Computed values

[r2SCAN] tetragonal Li3PO4 (lithium phosphate) (I-42m, #121): formation energy = -2.57 eV/atom; vs observed: Li3PO4 (Pmn21): formation enthalpy = -2096 kJ/mol (powder, 298.15 K, evaluated thermochemical data)
[GAM] cubic AgInZr (F-43m, #216): formation energy = 0.44 eV/atom
[SCAN] BaAg2SiSe4 (I-42m) (remark: doubtful: it includes the strain energy of another functional's geometry): formation energy = -0.88 eV/atom
[r2SCAN] trigonal HfN2Sc3Sn2 (P3m1, #156): formation energy = -1.35 eV/atom
[MACE-MPA-0 (machine-learned potential)] tetragonal AuTi3 (P4/mmm, #123): formation energy = -0.23 eV/atom
[HSE06+D3(BJ)] triclinic Mo3S4Se4W (P1, #1): formation energy = -0.90 eV/atom
[rSCAN] monoclinic As3PTe6 (Pm, #6) (remark: doubtful: it includes the strain energy of another functional's geometry): formation energy = 0.07 eV/atom
[PET-OMat-S (machine-learned potential)] orthorhombic Co2NbTa3W6 (Immm, #71): formation energy = 0.06 eV/atom
[r2SCAN] Hf2SnPtSe8 (P3m1) (remark: doubtful: it includes the strain energy of another functional's geometry): formation energy = -1.00 eV/atom
[RPA@r2SCAN] orthorhombic CrW3 (Cmmm, #65): formation energy = 0.06 eV/atom
[PET-OMat-S (machine-learned potential)] triclinic HfInNb3Pd (P1, #1): formation energy = -0.18 eV/atom
[vdW-DF-C09] Mg2CdZnSe2S2 (Cm): formation energy = -1.04 eV/atom
[PET-OMat-S (machine-learned potential)] tetragonal Au6HfPd2Sc3 (I4mm, #107): formation energy = -0.81 eV/atom
[LDA] K2PbSeSO8 (R3m): formation energy = -1.76 eV/atom
[vdW-DF] orthorhombic NbSi4TiW2 (Pmm2, #25) (remark: doubtful: it includes the strain energy of another functional's geometry): formation energy = -0.05 eV/atom
[SG4] orthorhombic GaInSb2Te6 (Imm2, #44): formation energy = -0.10 eV/atom
[LDA] orthorhombic NbTa3Ti2W6 (Immm, #71) (remark: doubtful: it includes the strain energy of another functional's geometry): formation energy = -0.04 eV/atom
[rMS-RPBEl] CrRh4 (I4/m): formation energy = -0.08 eV/atom
[HSE06] tetragonal AuCuPd4 (P4/mmm, #123) (remark: doubtful: it includes the strain energy of another functional's geometry): formation energy = -0.12 eV/atom
[PET-MAD-S 1.6 (machine-learned potential)] orthorhombic AsGaIn3Sb3 (Pmm2, #25): formation energy = -0.24 eV/atom
[vdW-DF3-opt2] ZnCdHg2Te4 (P-42m): formation energy = -0.22 eV/atom
[PBEsol] orthorhombic CaIrRh (Imma, #74): formation energy = -0.40 eV/atom
[PET-OMat-S (machine-learned potential)] hexagonal AlGeLa (P63/mmc, #194): formation energy = -0.70 eV/atom
[HSE06] Ca4Mg2BiAsSb2 (Pm): formation energy = -0.99 eV/atom